Calculated properties

Formula, Symmetry, System, Theory, Remark, Calculated energy band gap [eV], observed
ditantalum pentoxide, Cmmm, -, GW (G₀W₀@PBE), -, 3.36, Ta2O5 (phase not stated): band gap 4.0 eV (approximate)
Al3P2As, P3m1, -, WC, -, 1.25, -
hexagonal Ge2Sb2Te5, P-3m1, -, HSE06, -, 0.59, optical gap 0.5 eV (hexagonal)
LiBiSeTe, Pmn2_1, under uniaxial strain of +3% in the [001] direction, PBE0@PBE, -, 2.03, -
chalcopyrite silver aluminium diselenide, I-42d, "under biaxial strain of +3% in the (110) plane, other dimensions fixed", SCAN, -, 1.37, "unstrained AgAlSe2 (I-42d): band gap 2.7 eV (powder, diffuse reflectance)"
AgCuCl2, P3m1, +3.6% (0001) biaxial strain, GFN1-xTB (tight binding), -, 1.81, -
WMo3Te8, Pmm2, under uniaxial strain of +1% in the [100] direction, HSE06@PBE, -, 1.09, -
Nb2MoVS8, Pm, -, PBE, -, 0.00, -
D023 zirconium trialuminide, -, P = 4 GPa, r2SCAN, -, 0.00, "ZrAl3 (tetragonal, I4/mmm) at ambient pressure: band gap 0 eV (a metal, no gap)"
rutile titanium(IV) oxide, P4_2/mnm, "under biaxial strain of -3% in the (001) plane, other dimensions fixed", HSEsol, -, 3.39, "unstrained TiO2 (rutile, P42/mnm): band gap 3.05 eV (crystalline)"
KLiTa2O6, Pmm2, under uniaxial strain of +1.6% in the [010] direction, PBE, -, 2.09, -
YAlO3, R-3c, +1% biaxial strain in the (0001) plane, GW (G₀W₀@PBEsol), -, 7.09, -
diarsenic tritelluride, C2/m, -, optB88-vdW, -, 0.18, band gap 1.0 eV (298 K)
AgAsO3, C2/c, "[100], [010] shear strain component = +5.4%", PBE0@PBE, -, 2.97, -
Ag5CuSn2, Pmm2, -, LAK, -, 0.00, -
SiGe, P3m1, P = 1 GPa, GW (G₀W₀@PBE), -, 0.73, "Si0.5Ge0.5 (alloy, amorphous): optical gap 1.45 eV (film, hydrogenated a-Si,Ge:H, about 50 at.% Ge, glow discharge, Tauc plot)"
Ga3Al2N5, R3m, -, BLYP+D3(BJ), -, 2.58, "Al0.4Ga0.6N (alloy, wurtzite, P63mc): band gap 4.22 eV (film, 295 K, optical transmission)"
SrHfO3, Pm-3m, at 20 GPa, rev-vdW-DF2, -, 3.92, "SrHfO3 (cubic perovskite, Pm-3m) at ambient pressure: band gap 6.1 eV"
Zn2SSe, Cm, -, r2SCAN, -, 2.22, -
ScTaB2, Pmn2_1, under uniaxial strain of +1.5% in the [010] direction, LDA, -, 0.00, -
MoCoNiSi6, Imm2, -, PBEsol, -, 0.00, -
Y2SiWO8, I-4, under uniaxial strain of +0.5% in the [001] direction, PBE, -, 2.83, -
CdGaAlSe4, I-4, lattice fixed to that of ZnGaAlSe4, PBEsol+D3, -, 1.70, -
SrHg2As2, P-3m1, -, PBEsol, -, 0.00, -
LiVS2, C2/m, -, r2SCAN, doubtful: so small a gap may close between the k-points, 0.04, -
WSeTe, R3m, -, LDA, -, 0.66, -
TlInSb2, P4/mmm, lattice fixed to that of TlInBi2, PBEsol, -, 0.00, -
hexagonal gallium monosulfide, -, -, HSE06@PBE, -, 2.26, band gap 2.5 eV
In2SeS, P-3m1, -, PBE+D3, -, 0.52, -
CCOC, I4/mmm, -1.2% (001) biaxial strain, PBE+D4, -, 0.00, "unstrained Ca2CuO2Cl2 (I4/mmm): band gap 2.0 eV (single crystal, 77 K, scanning tunnelling spectroscopy)"
zinc-blende InP, F-43m, +1% uniaxial strain along [111], GW (G₀W₀@PBE), -, 1.22, "unstrained InP (cubic (-43m), F-43m): band gap 1.35 eV"
Ba2BiSbO6, R-3, +1.6% (10-10) biaxial strain, GW (G₀W₀@PBE), -, 2.77, -